Computed values

cobalt(II,III) oxide (Co3O4) (Fd-3m) by revPBE -> highest spin magnetic moment among all atomic sites 2.312 μ_B; vs expt.: ordered moment = 3.4 μB (spinel, for Co, neutron diffraction)
Cu2MnFeO4 (C2/c) by PBE+U -> highest spin magnetic moment among all atomic sites 4.470 μ_B
Sr4Co6SeO16 (Fmm2) by r2SCAN -> highest spin magnetic moment among all atomic sites 2.730 μ_B
perovskite InCrO3 by r2SCAN (remark: not the ground state) -> highest spin magnetic moment among all atomic sites 2.406 μ_B; vs expt.: ordered moment = 2.5 μB (for Cr, 1.5 K, neutron powder diffraction)